Computed values

1. SiC3N4 (Pm): vdW-DF3-opt1 (remark: doubtful: it includes the strain energy of another functional's geometry) energy of mixing from CN and SiN in the Pnnm structure 221.2 meV/atom
2. Ga2AlB2P5 (Cm): MS1 hole mass (harmonic mean over directions) 0.321 m_e
3. Fe-Pd-Au compound FePd2Au (P4/mmm), Ru substituting for Fe (Ru(Fe)), 1 out of 8: GGA-PBEsol lattice constant a 2.770 Å, lattice constant c 7.597 Å, mean distance from the doped site to its 12 nearest neighbours 2.662 Å, change in volume per atom 0.467 %
4. delafossite CuGaO2, Au substituting for Ga (Au(Ga)), 7.69% Au substitution: r²SCAN theoretical widest gap near the Fermi level 0.605 eV, theoretical gap between filled and empty levels 0.605 eV; vs expt.: undoped CuGaO2 (R-3m): band gap = 2.55 eV (powder, optical absorption)
5. Rb2NaZrOF5 (I4mm), (100) surface plane, 6.1 Å slab: HSE ionization energy 7.21 eV
6. ordered InP0.4Sb0.6 (Immm): DFT-LDA density of states within about 0.2 eV of the Fermi level 0.571 states/eV per atom
7. Ir2AuSi2 (I4/mmm): HSE theoretical band gap 0.00 eV
8. HfGeO4 (I4_1/amd), neutral O monovacancy (V(O)), 36-atom cell, chemical potentials of the pure elements: TM (remark: doubtful: it includes the strain energy of another functional's geometry) formation energy 3.82 eV
9. Ba-Sr-Mg compound Ba2Sr8Mg (C2/m): HSE theoretical band gap 0.00 eV
10. PbFCl-type BaFI, neutral F self-interstitial (F(i)), 24-atom supercell: r²SCAN theoretical widest gap near the Fermi level 3.812 eV, theoretical gap between filled and empty levels 0.000 eV
11. MgPd5Zn2 (I4/mmm), (100) surface, 6.1 Å film: r2SCAN+D3(BJ)+SOC (remark: doubtful) density of states within about 0.2 eV of the Fermi level 0.308 states/eV per atom
12. XA-type Fe2CoSi: MACE-MPA-0 (machine-learned potential) volume 11.1 Å³/atom